Calculated properties

compound  symmetry  case  method  atomic volume [Å^3/atom]  experiment
B19 WIr  Pmma, No. 51  -1.2% [001] uniaxial strain  HSE06  14.6  unstrained WIr (Pmma): volume 14.78 Å³/atom (diffraction)
Ni4 Re1  I4/m, No. 87  -  SevenNet-0 (machine-learned potential)  11.6  -